compound, symmetry, system, measured, functional, remark, result
Ni4Co2FeMn, P-4m2, "Ni-site Pd (PdNi) (next to 4 Co, 2 Fe, 2 Mn and 4 Ni), site fraction 1/16", -, r2SCAN meta-GGA, -, lattice constant a 3.566 Å; lattice constant c 7.075 Å; mean distance from the doped site to its 12 nearest neighbours 2.561 Å; change in volume per atom 1.670 %
Al2In6As7Sb, P3m1, "As-site Ge (GeAs) (site 4 of 7), Ge doping level: 14.3%", -, r2SCAN meta-GGA, -, lattice constant a 4.240 Å; lattice constant c 28.55 Å; mean distance from the doped site to its 4 nearest neighbours 2.653 Å; change in volume per atom -0.195 %
SnMnSe4, C2/m, -, -, r2SCAN+rVV10, -, lattice constant a 13.34 Å; lattice constant b 3.723 Å; lattice constant c 6.446 Å; density 5.701 g/cm³; mean distance to the nearest neighbour 2.547 Å; β of the conventional cell 117.0 °
Hf3Ge2, P4/mbm, "Ge-site Fe (FeGe), site fraction 1/12", -, r2SCAN meta-GGA, -, lattice constant a 7.091 Å; lattice constant c 3.711 Å; mean distance from the doped site to its 9 nearest neighbours 2.702 Å; change in volume per atom -0.489 %
SrRhZn, Pnma, -, -, r2SCAN meta-GGA, -, lattice constant a 7.470 Å; lattice constant b 4.517 Å; lattice constant c 7.490 Å; density 6.725 g/cm³; mean distance to the nearest neighbour 2.768 Å; shortest distance between two atoms 2.615 Å
AuHf4GeN2, P-6m2, -, -, r2SCAN meta-GGA, -, lattice constant a 3.245 Å; lattice constant c 13.59 Å
In5Hf6Sb, Cmmm, -, -, r2SCAN meta-GGA, -, lattice constant a 4.396 Å; lattice constant b 13.39 Å; lattice constant c 8.749 Å; density 11.39 g/cm³; mean distance to the nearest neighbour 3.062 Å; shortest distance between two atoms 3.000 Å
TaZrC2, P3m1, "Ta-site Hf (HfTa) (site 2 of 3), site fraction 1/9", -, r2SCAN meta-GGA, -, lattice constant a 3.242 Å; lattice constant c 15.92 Å; mean distance from the doped site to its 6 nearest neighbours 2.288 Å; change in volume per atom 0.641 %
Ga4Pd2RuCa, R-3m, -, -, r2SCAN meta-GGA, -, lattice constant a 4.216 Å; lattice constant c 27.05 Å
VFePt2, Pmmn, -, -, r2SCAN meta-GGA, doubtful, lattice constant a 4.376 Å; lattice constant b 5.421 Å; lattice constant c 4.739 Å; density 14.68 g/cm³; mean distance to the nearest neighbour 2.675 Å; shortest distance between two atoms 2.675 Å
Zn2SrP2, P-3m1, -, "a = 4.1 Å (powder, Guinier X-ray diffraction)", r2SCAN meta-GGA, -, lattice constant a 4.082 Å; lattice constant c 7.107 Å
Sn3Ir2Ti3, P-62m, "Ti-site Hf (HfTi), site fraction 1/9", -, r2SCAN meta-GGA, -, lattice constant a 7.446 Å; lattice constant c 3.007 Å; mean distance from the doped site to its 12 nearest neighbours 2.944 Å; change in volume per atom 1.330 %
AuSn2, C2/c, -, -, r2SCAN meta-GGA, -, lattice constant a 8.127 Å; lattice constant b 8.111 Å; lattice constant c 5.298 Å
FeNaP, P4/nmm, -, -, r2SCAN meta-GGA, -, lattice constant a 3.766 Å; lattice constant c 6.670 Å; density 3.856 g/cm³; mean distance to the nearest neighbour 2.440 Å; shortest distance between two atoms 2.200 Å
AlCuCo, P3m1, "Cu-site Pt (PtCu), Pt doping level: 25%", -, DFT (PBEsol), -, lattice constant a 2.652 Å; lattice constant c 6.023 Å; mean distance from the doped site to its 12 nearest neighbours 2.617 Å; change in volume per atom 2.428 %
In3TiMg2S8, R-3m, -, -, DFT (PBEsol), -, lattice constant a 7.558 Å; lattice constant c 18.34 Å
L12 Pt3Ti, Pm-3m, "Pt-site Be (BePt), site fraction 1/24", -, r2SCAN meta-GGA, -, lattice constant a 3.909 Å; mean distance from the doped site to its 12 nearest neighbours 2.720 Å; change in volume per atom -0.937 %
AgZn2InTe4, I-42m, -, -, r2SCAN meta-GGA, -, lattice constant a 6.324 Å; lattice constant c 12.52 Å
MoNb, Pm-3m, -, -, r2SCAN meta-GGA, -, lattice constant a 3.219 Å
SrZnO2 (strontium zincate), P3_121, -, -, r2SCAN meta-GGA, -, lattice constant a 5.681 Å; lattice constant c 6.516 Å
CuPtBa, P-6m2, -, -, r2SCAN meta-GGA, -, lattice constant a 4.357 Å; lattice constant c 4.500 Å
InAl5As6, P-4m2, -, -, r2SCAN meta-GGA, -, lattice constant a 4.063 Å; lattice constant c 17.24 Å
γ′-trinickel aluminide, Pm-3m, "Ni-site Au (AuNi), site fraction 1/24", -, r2SCAN meta-GGA, -, lattice constant a 3.551 Å; mean distance from the doped site to its 12 nearest neighbours 2.581 Å; change in volume per atom 2.141 %
BiSnSbTe4, -, nanosheet, -, r2SCAN meta-GGA, -, lattice constant a 4.386 Å; lattice constant b 7.606 Å; height between the outermost atoms 11.19 Å